revPBE gives the tetragonal Ru₂NbTi (110) surface (space group P4/mmm, No. 123) (film thickness 6.5 Å) (remark: doubtful: it includes the strain energy of another functional's geometry) a surface energy per unit area of 2.06 J m-2.
GGA-PBEsol predicts that the trigonal PtCrTe₄ (101̄0) surface (space group P3̄m1, No. 164) (film thickness 3.4 Å) has a surface energy per unit area of 0.50 J m-2.
r²SCAN gives the trigonal TaSi₃C₂Ge₂ (112̄0) surface (space group P3m1, No. 156) (film thickness 5.1 Å) (remark: doubtful: it includes the strain energy of another functional's geometry) a surface energy per unit area of 0.92 J m-2.
r²SCAN gives tetragonal PbCdSSe (space group I4̄m2, No. 119) an atomic volume of 25.1 Å³/atom.
Measurements on the (110) surface of InSb (F-43m) find an electron affinity of 4.59 eV (single crystal, (110) face, photoelectric threshold minus gap). DFT-LDA predicts that the indium monoantimonide-I (110) surface (film thickness 6.8 Å) has an EA of 4.74 eV.
r2SCAN+SOC gives Ta-site Hf in hexagonal NbTaN₂ (space group P6̄m2, No. 187) (on 1 of 9 sublattice sites) an electronic DOS in a window of about ±0.4 eV centered on the Fermi energy of 0.208 states/eV per atom.
PET-OMat-S (machine-learned potential) gives monoclinic LiNa₃Ge₈N₁₂ (space group Cm, No. 8) an incompressibility of 129 GPa.
Experiment gives CdSnP2 (I-42d) a formation enthalpy of -89.8 kJ/mol, or -0.233 eV/atom. PET-MAD-S 1.6 (machine-learned potential) predicts that chalcopyrite cadmium tin diphosphide has a formation enthalpy of -0.18 eV per atom.
r²SCAN predicts that the (010) surface of NiSb2 (space group Pnnm) (9.6 Å film) has a work function φ of 4.68 eV.
GGA-PBEsol predicts that an atomically thin sheet of monoclinic SnVSe₄ (space group C2/m, No. 12) (2-layer slab) (remark: doubtful) has an electron spin polarization in an energy window around EF of 37.55 %.
DFT-LDA predicts that a sheet of FeS (space group P4/nmm) (2 layers) (remark: doubtful) has an electronic DOS in a window of about ±0.2 eV centered on the Fermi energy of 0.526 states/eV per atom.
TPSS gives the orthorhombic Ga₂InN₃ (100) surface (space group Cmc2₁, No. 36) (film thickness 14.9 Å) an EA of 4.81 eV.
PET-OMat-S (machine-learned potential) gives cubic ZnTlY₃As₄ (space group P4̄3m, No. 215) a formation enthalpy of -0.77 eV per atom.
r²SCAN gives trigonal In₆N₅P (space group P3m1, No. 156) an electronic DOS in a window of about ±0.4 eV centered on the Fermi energy of 0.059 states/eV per atom.
GGA-PBE predicts that S substituting for As in In4P3As (space group Amm2) (1 in 4) has a lattice constant a of 4.262 Å, a b-axis length of 8.480 Å, a c-axis lattice parameter of 12.02 Å, a ⟨dNN⟩ (dopant site, 4-fold coordination) of 2.660 Å and an atomic volume change ΔΩ/Ω0 of 0.426 %.
MEAM (force field) predicts that the monoclinic Fe₃Mn₂ (100) surface (space group C2/m, No. 12) (film thickness 3.5 Å) has a surface energy per unit area of 1.94 J m-2.
GGA-PBE predicts that CsGeBrCl2 (space group Cm) has an atomic volume of 35.2 Å³/atom.
HSE06@PBE predicts that O-site N (next to 1 Ge and 2 Sn) in orthorhombic SnGeO₄ (space group Cmmm, No. 65) (on 1 of 16 sublattice sites) has a calculated maximum gap around the Fermi energy of 2.574 eV, a calculated highest occupied to lowest unoccupied eigenvalue gap of 2.574 eV, a net spin magnetisation per cell of 1 μ_B and a largest atomic spin magnetic moment of 0.289 μ_B.
GGA-PBEsol predicts that neutral H in an interstitial position in monoclinic SnSi₇C₈ (space group Pm, No. 6) (32-atom cell, μi = μi(pure element)) (remark: doubtful: it includes the strain energy of another functional's geometry) has a defect formation energy of 2.35 eV.
HSE06@PBE predicts that an atomically thin sheet of monoclinic Mo₄SSe₇ (space group Cm, No. 8) (1-layer) (remark: doubtful) has an IP of 5.36 eV.
DFT-LDA predicts that Ni-site Co (site 2 of 2) in tetragonal Ni₂Fe₃ (space group P4/mmm, No. 123) (25% Co doping) has an electronic DOS in a window of about ±0.4 eV centered on the Fermi energy of 1.160 states/eV per atom, an electron spin polarization in an energy window around EF of -16.93 %, a net spin magnetisation per cell of 17.93 μ_B and a largest atomic spin magnetic moment of 2.542 μ_B.
r2SCAN+D3(BJ) gives N-site C (next to 2 Ge and 2 Hf) in orthorhombic Hf₃Ge₃N₈ (space group Imm2, No. 44) (on 1 of 16 sublattice sites) a net spin magnetisation per cell of 1 μ_B and a largest atomic spin magnetic moment of 0.390 μ_B.
GGA-PBE gives Ni-site Pd in orthorhombic NiPtSi₂ (space group Pmc2₁, No. 26) (on 1 of 8 sublattice sites) an electronic DOS in a window of about ±0.4 eV centered on the Fermi energy of 0.269 states/eV per atom.
GGA-PBEsol predicts that the beta-trigermanium tetranitride (0001) surface (film thickness 4.6 Å) has an EA of 5.66 eV.
WC predicts that L11 CuNi (remark: doubtful) has an electronic DOS in a window of about ±0.4 eV centered on the Fermi energy of 0.917 states/eV per atom.
r2SCAN+D3(BJ) gives a sheet of BiSbTe2Se (space group R3m) (2 layers) (remark: doubtful: it includes the strain energy of another functional's geometry) an energy of cleavage of 0.34 J m-2.
r²SCAN predicts that the tetragonal niobium monophosphide (110) surface (space group I4₁md, No. 109) (film thickness 12.9 Å) (remark: doubtful: it includes the strain energy of another functional's geometry) has a surface energy per unit area of 2.24 J m-2.
GGA-PBEsol gives trigonal Al₂TiLa₃O₉ (space group P3̄m1, No. 164) (remark: doubtful) an electronic DOS in a window of about ±0.4 eV centered on the Fermi energy of 0.240 states/eV per atom and an electron spin polarization in an energy window around EF of 70.28 %.
GGA-PBEsol gives a (110) surface slab of FeTi (t ≈ 8 Å, outermost Fe atoms replaced with Ru) a work function φ of 4.77 eV.
In experiments on PtTe (R-3m), a = 3.961, c = 19.815 Å (ZrCl-type rhombohedral, 200 K, hexagonal setting, single crystal x-ray diffraction). GGA-PBEsol gives PtTe (space group R-3m) a lattice constant a of 3.957 Å, a c-axis lattice parameter of 19.89 Å, a crystallographic density Dx of 11.92 g/cc, a nearest-neighbor distance averaged over all atoms of 2.596 Å and a shortest interatomic contact of 2.596 Å.
GGA-PBEsol predicts that monoclinic Al₂NbScSb₂ (space group Pm, No. 6) has an atomic volume of 19.3 Å³/atom.
r2SCAN+D3(BJ) gives Se-site S (site 1 of 2) in α-gold monoselenide (on 1 of 12 sublattice sites) a ΔE_sub of -0.09 eV.